Calculated properties

HSE06 run on lead(II) oxide [#198] finished: calculated smallest direct gap = 3.333 eV [measured: PbO (P4/nmm): smallest direct gap = 2.84 eV (300 K, optical absorption)]
PBEsol run on ilmenite-type manganese metastannate [#148] (remark: not the ground state; without LO-TO splitting) finished: top optical phonon = 563 cm⁻¹
r2SCAN run on Sn6S5Se [#12] finished: mean distance from the Sn site to its 6 nearest neighbours = 2.927 Å
RS-DDH run on β-cristobalite silica [#122] finished: calculated band gap = 10.2 eV [measured: SiO2 (phase not stated): band gap = 9.0 eV (indirect)]
r2SCAN run on Cs2SrF4 [#139], at 1 GPa (remark: without LO-TO splitting) finished: top optical phonon = 394 cm⁻¹
PET-OMAD-S (machine-learned potential) run on InAl2P2As [#8] finished: volume = 23 Å³ per atom
PBEsol run on Ba2Ca2As2O [#139] (remark: without LO-TO splitting) finished: top optical phonon = 325 cm⁻¹
HSE06+D3 run on PbBrI [#166], (0001) in-plane biaxial strain of +1% finished: calculated smallest direct gap = 3.027 eV, energy relative to the unstrained cell = 0.630 meV/atom, mean in-plane stress, positive in tension = 0.276 GPa